Calculated properties

At the DFT (PBEsol) level, Pd1 Si4 Ti2 Zr1 (Pm) shows a density of states N(E) averaged over approximately EF ± 0.4 eV of 0.611 states/eV per atom.

According to RPBE, C2 Hf1 Ti1 (P-6m2) (remark: doubtful: it includes the strain energy of another functional's geometry) has a formation energy per atom of -0.70 eV atom⁻¹.

According to optB86b-vdW, Al2 Ga1 In1 O6 (Pm) ((2,2) superlattice) (remark: doubtful) has an orientationally averaged effective hole mass (harmonic average) of 1.358 m0.

At the EAM (force field) level, Ag1 Pd1 (P3m1) ((2,2) superlattice) shows an average volume per atom of 15.9 Å³/atom.

According to Stillinger-Weber (force field), Hg2 S1 Se1 (P3m1) has an average volume per atom of 26.6 Å³/atom.

According to r2SCAN meta-GGA, Ta1 Ti1 W1 (Imma) has a formation energy per atom of 0.00 eV atom⁻¹.

At the r2SCAN meta-GGA level, Hf2 Zn1 (I4/mmm) shows a formation energy per atom of -0.20 eV atom⁻¹.

According to DFT (PBEsol), Ba2 Br1 Cl1 F2 (P2_1/m) ((2,2) superlattice) has an electron effective mass of 0.53 m0.

At the r2SCAN meta-GGA level, Hf2 Mo1 Si4 W1 (Pmm2) shows a density of states N(E) averaged over approximately EF ± 0.4 eV of 0.422 states/eV per atom.

According to r2SCAN meta-GGA, Li2AgBi (F-43m) has a length of lattice vector a of 6.792 Å, a ρ of 7.012 g/cm³, an average nearest-neighbour interatomic distance of 2.941 Å and a mean Bi–neighbor distance (8 nearest neighbors) of 2.941 Å. When it is measured, a = 6.736 Å (diffraction).

According to LAK, Hf1 S8 Si1 Ti2 (Pmmm) ((1,1) superlattice) has a density of states N(E) averaged over approximately EF ± 0.4 eV of 0.110 states/eV per atom.

At the DFT (PBEsol) level, Al4 As3 Sb1 (P3m1) shows an orientationally averaged effective hole mass (harmonic average) of 0.261 m0, a Hill-averaged shear modulus GH of 34.61 GPa, a Young's modulus (Voigt–Reuss–Hill average) of 88.39 GPa, a C11 of 116.8 GPa, a C12 of 45.07 GPa and a C13 of 33.60 GPa.

According to DFT (PBEsol), ferroelectric LiNbO3 (R3c) (remark: doubtful) has a unit-cell edge length c of 13.81 Å. In the lab, it shows a = 5.147, c = 13.862 Å (hexagonal).

According to r²SCAN+rVV10, a free-standing 2D crystal of In1 S1 (parallel-stacked bilayer, S on top of In) has an E_vac − E_VBM of 6.37 eV.

At the DFT (PBE) level, Al4 Cu2 Nb1 Ti1 (P-4m2) shows an average volume per atom of 15.2 Å³/atom.

At the DFT-LDA level, a free-standing 2D crystal of Te2 Ti1 (bilayer, 0° twist, Te over deeper-lying Te) shows a density of states N(E) averaged over approximately EF ± 0.2 eV of 0.477 states/eV per atom and a binding energy per unit area between the two layers of 0.309 J/m².